Computed values

Within r²SCAN+rVV10, Re2AlB2 [Cmmm] is found to have a volume per atom of 10.5 A^3/atom. Within DFT-r2SCAN, V4N3 [I4/mmm] is found to have a volume per atom of 9.5 A^3/atom. Within r²SCAN+rVV10, Bi2MoTe2 [Pmm2] is found to have a volume per atom of 29.4 A^3/atom. When LiCoO2 (R-3m) is measured, the volume is 8.06 Å³/atom (diffraction). Within DFT-r2SCAN, LCO [Pnma] is found to have a volume per atom of 7.6 A^3/atom. Ba8Be24O31 [P-6] was studied in DFT-r2SCAN, where its volume per atom equals 11.0 A^3/atom. Within DFT-r2SCAN, ZrTa5C5 [C2/m] is found to have a volume per atom of 12.2 A^3/atom. Within DFT-r2SCAN, Pt15Sn14S18 [R3] is found to have a volume per atom of 19.8 A^3/atom. Within r²SCAN+rVV10, K2HfReO6 [Fm-3m] is found to have a volume per atom of 12.6 A^3/atom.